Simulation summary

## beta-chromium phosphate, FM state
DFT-PBEsol results
cell volume per atom: 10.2 Å³/atom
lab value: CrPO4 (Imma): volume = 11.74 Å³/atom (diffraction)

## Rh3Co4Ni (Pm)
DFT-r2SCAN results
remark: doubtful: it includes the strain energy of another functional's geometry
formation energy from the elements: 0.03 eV per atom

## Sr4SeTe3 (Cmmm), on the lattice of Ca4SeTe3
DFT-r2SCAN results
incompressibility: 67 GPa

## wurtzite zinc telluride
Stillinger-Weber (force field) results
G_H: 20.11 GPa
Young's modulus (Voigt–Reuss–Hill average): 53.35 GPa
elastic stiffness constant C11: 79.43 GPa
elastic stiffness constant C12: 38.49 GPa
elastic stiffness constant C13: 35.94 GPa
elastic stiffness constant C33: 81.79 GPa
lab value: ZnTe (F-43m): shear modulus = 23.5 GPa, Young's modulus = 61.1 GPa

## MgCuZn2Se4 (I-42m)
DFT-r2SCAN results
density of electronic states g(E) within roughly 0.2 eV on either side of the Fermi level: 0.658 states/eV per atom

## Ta2NbN3 (P-6), under biaxial strain of +0.75% in the (0001) plane
LAK results
calculated E_gap: 0.00 eV

## Pt3Cu3Al2 (Pmmm)
r2SCAN+rVV10 results
density of electronic states g(E) within roughly 0.2 eV on either side of the Fermi level: 0.228 states/eV per atom

## C6H3I3 (P212121)
PET-MAD-S 1.6+D3(BJ) (machine-learned potential) results
lowest zone-centre optic mode frequency (negative when imaginary): 15.11 cm-1

## Y4Ni3Pt (P4/mmm)
DFT-PBEsol results
cell volume per atom: 19.1 Å³/atom

## CdI2 (cadmium iodide), freestanding sheet
DFT-HSE06 results
calculated E_gap: 3.46 eV

## TiCo4Pt (F-43m), under biaxial strain of -1% in the (111) plane
DFT (LDA) results
cell volume per atom: 11.4 Å³/atom

## FeRu2Ga (Fm-3m), pressure: 6 GPa
DFT (LDA) results
density of electronic states g(E) within roughly 0.2 eV on either side of the Fermi level: 0.906 states/eV per atom
average band velocity magnitude at E_F: 2.909 10⁵ m/s
spin polarization near E_F: 28.25 %
highest spin magnetic moment among all atomic sites: 2.420 μB

## CaAl2S4 (calcium thioaluminate) (I422), ε_[100] = +1.6%, uniaxial
DFT-PBEsol results
remark: doubtful
hole conductivity effective mass (directional harmonic mean): 1.113 m_0

## C20H8O2 (P21/c)
AK13 results
remark: doubtful
electron band mass: 6.72 m_0

## ZnSiP2 (zinc silicon phosphide) (Aem2)
DFT-PBEsol results
cell volume per atom: 18.8 Å³/atom

## Ir5Ag (P4/mmm)
DFT-PBEsol results
density of electronic states g(E) within roughly 0.2 eV on either side of the Fermi level: 0.894 states/eV per atom
G_H: 156.4 GPa
Young's modulus (Voigt–Reuss–Hill average): 400.4 GPa
elastic stiffness constant C11: 601.2 GPa
elastic stiffness constant C12: 154.9 GPa
elastic stiffness constant C13: 205.3 GPa

## Na3CrH6 (C2/m), -1.5% biaxial strain in the (001) plane, other dimensions held
PBEsol+DMFT results
highest long-lived on-site d-electron moment in the paramagnetic (PM) phase: 3.277 μB
highest instantaneous on-site magnetic moment of the d electrons: 3.455 μB

## MgHgSi2As4 (Ama2)
DFT-PBEsol results
E − E(I-4 ordering): 85.30 meV per atom

## Mg2Ni2Si3 (C2/m), ε_[100] = +1%, uniaxial
PET-OMAD-S (machine-learned potential) results
cell volume per atom: 14.0 Å³/atom

## TaTi (P4/nmm), under biaxial strain of +3% in the (100) plane
WC results
cell volume per atom: 17.6 Å³/atom

## Ga3Al2As5 (I-4m2)
DFT-PBEsol results
cell volume per atom: 22.8 Å³/atom

## Ba4Hf3RuO12 (P4/mmm)
BEEF-vdW results
density of electronic states g(E) within roughly 0.4 eV on either side of the Fermi level: 0.142 states/eV per atom
spin polarization near E_F: -34.64 %
highest spin magnetic moment among all atomic sites: 1.507 μB

## MgVS2 (C2/m)
DFT-PBEsol results
net magnetization: 0.00 Bohr magnetons per atom

## Zr8Pt4Zn3Hg (Immm), under biaxial strain of +1.5% in the (001) plane
DFT-r2SCAN results
maximum distance from Pt to its first-shell neighbors: 3.239 Å
lattice strain perpendicular to the (001) planes: -1.833 %